Calculated properties

hybrid DFT (HSE06) predicts that chalcopyrite AgFeSe2 (space group I-42d) has a calculated minimum vertical gap between the valence and conduction bands of 1.82 eV and a D_calc of 5.42 g/cm3.

hybrid DFT (HSE06) predicts that trigonal Ba₂CdWO₆ (space group P3̄m1, #164) has a calculated minimum vertical gap between the valence and conduction bands of 4.43 eV, a D_calc of 6.43 g/cm3 and an energy above the convex hull of competing phases of 202 meV/atom.

vdW-DF3-opt2 gives Li(NH3)NO3 (space group P1) a calculated minimum vertical gap between the valence and conduction bands of 3.39 eV.

hybrid DFT (HSE06) gives cubic Cs₂MgSnH₆ (space group Fm3̄m, #225) a calculated minimum vertical gap between the valence and conduction bands of 1.80 eV, a bandgap calculated with spin–orbit coupling (SOC) of 0.56 eV, a D_calc of 3.97 g/cm3 and an energy above the convex hull of competing phases of 209 meV/atom.

hybrid DFT (HSE06) predicts that Cu2GaAlTe4 (space group I-4) has a calculated minimum vertical gap between the valence and conduction bands of 1.68 eV, a D_calc of 5.51 g/cm3 and an energy above the convex hull of competing phases of 0 meV/atom. In experiments on Cu2GaAlTe4 (alloy, I-42d), the band gap is 1.45 eV (nanostructure).

hybrid DFT (HSE06) predicts that cubic Zn₃WN₄ (space group P4̄3m, #215) has a calculated minimum vertical gap between the valence and conduction bands of 3.61 eV.

r²SCAN+rVV10 gives tetragonal Ba₂HfO₄ (space group I4/mmm, #139) a calculated minimum vertical gap between the valence and conduction bands of 3.96 eV.

hybrid DFT (HSE06) gives monoclinic LiLaO(OH)₂ (space group P2₁/m, #11) a calculated minimum vertical gap between the valence and conduction bands of 4.28 eV, a D_calc of 3.07 g/cm3 and an energy above the convex hull of competing phases of 30 meV/atom.

hybrid DFT (HSE06) gives trigonal Mg₂SnCl₆ (space group P3̄1m, #162) a calculated minimum vertical gap between the valence and conduction bands of 4.12 eV.

hybrid DFT (HSE06) predicts that orthorhombic KH₂BrCl₂ (space group Imm2, #44) has a calculated minimum vertical gap between the valence and conduction bands of 6.29 eV.

hybrid DFT (HSE06) gives tetragonal BePtSe₂ (space group P4₂/mmc, #131) a calculated minimum vertical gap between the valence and conduction bands of 2.22 eV.

hybrid DFT (HSE06) gives orthorhombic CaAgSb (space group Pnma, #62) a calculated minimum vertical gap between the valence and conduction bands of 0.81 eV.

hybrid DFT (HSE06) predicts that rhombohedral KLuSe₂ (space group R3̄m, #166) has a calculated minimum vertical gap between the valence and conduction bands of 3.79 eV, a D_calc of 5.48 g/cm3 and an energy above the convex hull of competing phases of -156 meV/atom.

hybrid DFT (HSE06) gives monoclinic KSbCl₄ (space group P2/c, #13) a calculated minimum vertical gap between the valence and conduction bands of 4.40 eV.

HSE06+D3 predicts that rhombohedral indium selenochloride (space group R3m, #160) has a calculated minimum vertical gap between the valence and conduction bands of 2.56 eV, a D_calc of 4.95 g/cm3 and an energy above the convex hull of competing phases of 51 meV/atom. Measurements on InSeCl (CdCl2 type, R-3m) find a density of 4.52 g/cm³ (experimental density, not X-ray).

hybrid DFT (HSE06) predicts that Ba3HBr5 (space group Amm2) has a calculated minimum vertical gap between the valence and conduction bands of 4.65 eV.

DFT (r2SCAN) predicts that monoclinic mercury titanate (space group C2/m, #12) has a calculated minimum vertical gap between the valence and conduction bands of 2.61 eV.

rev-vdW-DF2 predicts that Na2BaH3Cl (space group I4mm) has a calculated minimum vertical gap between the valence and conduction bands of 2.46 eV.

hybrid DFT (HSE06) predicts that CrVO4-type indium orthophosphate has a calculated minimum vertical gap between the valence and conduction bands of 4.60 eV.

hybrid DFT (HSE06) gives tetragonal SrGa₂Cl₈ (space group I4̄, #82) a calculated minimum vertical gap between the valence and conduction bands of 5.58 eV.

hybrid DFT (HSE06) gives monoclinic Cs₃K₂ThP₃ (space group C2/m, #12) a calculated minimum vertical gap between the valence and conduction bands of 1.89 eV.

hybrid DFT (HSE06) gives tetragonal CsTiF₅ (space group P4/m, #83) a calculated minimum vertical gap between the valence and conduction bands of 6.43 eV.

hybrid DFT (HSE06) predicts that hexagonal RbCdP (space group P6₃/mmc, #194) has a calculated minimum vertical gap between the valence and conduction bands of 0.89 eV, a D_calc of 4.17 g/cm3 and an energy above the convex hull of competing phases of -67 meV/atom.

hybrid DFT (HSE06) gives orthorhombic LiSrSb (space group Pnma, #62) a calculated minimum vertical gap between the valence and conduction bands of 1.18 eV.